At the HISS level, Sr4Au4As3P (space group Imm2) shows a calculated band gap of 0.81 eV.
At the HSE level, monoclinic CdPb2O2Cl2 (space group C2/m, #12) shows a calculated band gap of 3.35 eV.
According to mBEEF, tetragonal SnHfO4 (space group P-421m, #113) has a calculated band gap of 3.39 eV.
According to r²SCAN, beta-HgCu2I4 (space group I-42m, #121) (uniaxial [001] strain of +1.5%) has a calculated band gap of 0.86 eV. Experimentally, HgCu2I4 (I-42m) has a band gap of 1.96 eV (film, optical measurement).